Within r2SCAN meta-GGA, tetragonal LaVO4 (110) (I4_1/amd, tetragonal) (d_slab = 5.3 Å) is found to have a mean NN distance of 1.825 Å, an extent of the slab's atomic coordinates along the surface normal of 4.512 Å and a minimum interatomic distance of 1.684 Å. Within PBE0, Mn substituting for Li (site 2 of 3) in Li6O2ClBr (P4/mmm) (1 in 18) (remark: doubtful) is found to have a theoretical maximum gap around the Fermi energy of 2.500 eV. A nanosheet of InTe (P-6m2, hexagonal) (3-layer) was studied in PBE+D3(BJ), where its directional harmonic mean hole mass ⟨1/m_h*⟩⁻¹ equals 0.905 m0. Within r2SCAN meta-GGA, the (11-20) surface of Ti2CN (R-3m) (7.5 Å film) is found to have a density of electronic states g(E) within roughly 0.2 eV on either side of the Fermi level of 0.341 states/eV per atom. Within DFT (PBEsol), the (010) surface of Al3P2As (Imm2) (11.8 Å film) is found to have a specific surface energy of 0.98 J/m^2. Within RPBE, a neutral vacant Ti site (Vac_Ti) (site 2 of 2) in TiSiO4 (P2, monoclinic) (supercell of 36 atoms) is found to have a theoretical maximum gap around the Fermi energy of 2.646 eV and a theoretical energy gap between occupied and unoccupied states of 0.127 eV. Within WC, cubic BaZrO3 (Pm-3m) is found to have an isotropic shear modulus μ (Hill approximation) of 100.8 GPa, a VRH Young's modulus of 250.0 GPa, a c11 of 322.9 GPa, a c12 of 79.02 GPa, a c44 of 88.72 GPa and a ν_VRH of 0.240. In the lab, it shows a shear modulus of 103 GPa, a Young's modulus of 243 GPa and a Poisson's ratio of 0.237 (polycrystal, 96% dense, 298 K). Within RPBE, the (11-20) surface of BAlAsSb (R3m) (5.8 Å film) is found to have an ionization potential (IP) of 4.12 eV. Within rVV10, V substituting for W in WMoO6 (Pm) (1 in 4) is found to have a substitution energy E_sub of 1.58 eV. Fe2Co5 (100) (C2/m, monoclinic) (d_slab = 7.9 Å) was studied in EAM (force field), where its specific surface energy equals 2.19 J/m^2. Within DFT (PBEsol), TiAl2 (010) (Cmmm, orthorhombic) (d_slab = 12.2 Å) is found to have a density of electronic states g(E) within roughly 0.2 eV on either side of the Fermi level of 0.467 states/eV per atom. Within r2SCAN+rVV10, a nanosheet of TiOBr (Pmmn, orthorhombic) (1 ML) is found to have an E_vac − E_F of 4.84 eV. A nanosheet of MoReS3Se (Pm, monoclinic) (1 ML) was studied in r2SCAN+D3(BJ), where its density of electronic states g(E) within roughly 0.2 eV on either side of the Fermi level equals 0.523 states/eV per atom. Within r2SCAN meta-GGA, a nanosheet of 1T-TiSe2 (3-layer) is found to have an E_vac − E_F of 5.51 eV. Within r2SCAN+D4, a nanosheet of Sb2SSeTe (R3m, rhombohedral) (1 ML) is found to have a theoretical band gap of 1.14 eV. Within PET-OMat-S (machine-learned potential), α-Cr (111) (d_slab = 9.9 Å) is found to have a specific surface energy of 3.57 J/m^2. As measured, Cr (bcc, Im-3m) has a mean surface energy of 2.2 J/m². Within DFT-LDA, a neutral vacant In site (Vac_In) (next to 1 As and 3 Sb) in ordered InAs0.5Sb0.5 (P3m1, trigonal) (36-atom cell, μ_i = μ_i(pure element)) (remark: doubtful: it includes the strain energy of another functional's geometry) is found to have an E_form of 2.15 eV. Within MACE-MPA-0 (machine-learned potential), neutral antisite Y on the Co sublattice (Y_Co) in YIrCoSi2 (I-4m2, tetragonal) (25-atom cell, μ_i = μ_i(pure element)) is found to have an E_form of 2.57 eV. A neutral Al vacancy (site 1 of 2) in In3Al2P5 (Cm) (30-atom cell) was studied in DFT (PBE), where its mean radial displacement of the defect's first coordination shell (positive outward) equals 0.015 Å and its largest displacement of a host atom equals 0.348 Å. The (100) surface of cubic GeTe (Fm-3m) (12.0 Å film) was studied in DFT (PBEsol) (remark: doubtful: the cells may differ in a second way, such as a distortion that only some of them made, so their differences needn't come from the stated change), where its mean NN distance equals 2.750 Å, its extent of the slab's atomic coordinates along the surface normal equals 9.006 Å and its minimum interatomic distance equals 2.734 Å. Within DFT (PBEsol), ZnAuGe2 (100) (Pmn2_1, orthorhombic) (d_slab = 8.0 Å) is found to have an E_vac − E_F of 4.62 eV. Within DFT (PBEsol), a nanosheet of As2S3 is found to have an EA of 3.86 eV. zinc-blende InSb (F-43m) was studied in DFT (PBEsol), where its volume equals 34.3 Å³/atom. Experiment gives it a volume of 33.85 Å³/atom (diffraction). Within r2SCAN meta-GGA, a Pb dopant on an Al site (Pb_Al) (next to 1 As and 3 Sb) in Ga2Al2AsSb3 (Pm, monoclinic) (12.5% Pb doping) is found to have a theoretical maximum gap around the Fermi energy of 0.326 eV and a theoretical energy gap between occupied and unoccupied states of 0.000 eV.